Computed values

ordered Mg₀.₂Zn₀.₈Se₀.₄Te₀.₆ [R3m] by r2SCAN -> volume 27.1 Å³/atom
Na3NpO4 [Fmmm] by PBEsol -> volume 13.1 Å³/atom; vs lab value: volume = 13.41 Å³/atom (298 K, diffraction)
SrBi₂O₄ [C2/m], under an applied pressure of 1 GPa by rev-vdW-DF2 (remark: doubtful) -> hole mass (harmonic mean over directions) 1.993 m_e
Hf₂ZrGe₂ [P4/mbm] by HSE06 -> volume 19.0 Å³/atom
Mn₃Cu₃Se₈ [R3̄m], parallel spin alignment by r2SCAN -> net magnetic moment 0.64 μB/atom
Ba2NiAg3Si2 [P3m1], at 6 GPa by PBEsol -> density of states within about 0.2 eV of the Fermi level 0.427 states/eV per atom
CSe₂ [P4₂/mnm] by optPBE-vdW -> theoretical smallest direct gap 2.409 eV
ordered CdGe₀.₅Si₀.₅N₂ [I4̄2m], ε_biax = +3% in the (001) plane by r2SCAN -> theoretical smallest direct gap 0.823 eV
Cd3Zn2Se3Te2 [Cm] by GW (G0W0@PBEsol) -> theoretical smallest direct gap 1.147 eV
SnHg₃Se₂Te₂ [Cmm2] by r2SCAN -> formation energy -0.18 eV/atom
ordered InAu₂Sb₀.₅As₀.₅ [I4/mmm] by PBEsol -> volume 21.5 Å³/atom
C6H4ClAs3 [P-1] by r2SCAN+D3(BJ) (remark: doubtful) -> hole mass (harmonic mean over directions) 1.071 m_e
Pr₂O₂Te [P3̄m1] by MS-B86bl -> formation energy -2.88 eV/atom
VSe [P6₃/mmc], uniaxially strained by +0.8% along [11̄00] by PBEsol (remark: not the ground state) -> volume 16.7 Å³/atom; vs lab value: unstrained VSe (P63/mmc): volume = 16.59 Å³/atom (diffraction)
V₄TiC₅ [R3̄m], ε_biax = -1% in the (0001) plane by r2SCAN -> theoretical band gap 0.00 eV
KMgBiI₆ [P312], ε_biax = +1% in the (0001) plane by HSE06 (remark: doubtful) -> mean electron effective mass 1.06 m_e
YScGe [I4/mmm] by LDA+SOC -> density of states within about 0.2 eV of the Fermi level 1.316 states/eV per atom
V6RhPd [Pm-3] by optB88-vdW -> volume 13.6 Å³/atom
Zr4Rh4SbAs3 [P-43m] by LDA -> theoretical band gap 1.17 eV
Cr₃Ni [Pm3̄n] by AM05 -> volume 10.9 Å³/atom
Ca₃SeO₆ [R3̄] by LDA -> volume 11.7 Å³/atom
LaY₂Lu₃O₉ [Cm] by PBE0 -> theoretical smallest direct gap 6.285 eV
CsVAs₂O₇ [C2], biaxially strained by +4.5% in the (010) plane, cell otherwise fixed by vdW-DF-cx -> theoretical band gap 0.23 eV
SrCu2O2 [I41/amd], +2% biaxial strain in the (001) plane by PBEsol -> volume 14.7 Å³/atom